Au3ScLuLa (I4/mmm, No. 139) | LDA | density of states within about 0.4 eV of the Fermi level 0.822 states/eV per atom
GaAlIn2S6 (P1, No. 1) | PET-MAD-S 1.6 (machine-learned potential) (remark: without LO-TO splitting) | highest zone-center phonon 489 cm-1
Sb4AlN5 (R3m, No. 160) | PBEsol (remark: without LO-TO splitting) | highest zone-center phonon 713 cm-1
InGaAl2N4 (C2/m), at 5 GPa | BEEF-vdW | volume 9.7 Å³/atom
sodium magnesium orthophosphate (I-4, No. 82), under 20 GPa pressure | optB86b-vdW | volume 11.0 Å³/atom [experimental value: NaMgPO4 (P212121) at ambient pressure: volume = 10.93 Å³/atom (diffraction)]
CsKNa2Te2 (P4mm), +1.2% biaxial strain in the (110) plane | PBEsol (remark: without LO-TO splitting) | highest zone-center phonon 175 cm-1
BiPtBaO6 (P312, No. 149), +1% uniaxial strain parallel to [11-20] | r2SCAN | lattice constant a 5.437 Å | lattice constant c 5.748 Å | density 7.138 g/cm³ | mean distance to the nearest neighbour 2.069 Å | shortest distance from Ba to its first shell of neighbours 2.682 Å | longest distance from Ba to its first shell of neighbours 2.693 Å
FeMgO2 (I4_1/amd, No. 141) | MACE-MPA-0 (machine-learned potential) (remark: doubtful: it relaxed to a cell whose proportions differ from the given one's by over 8%) | bulk modulus 138 GPa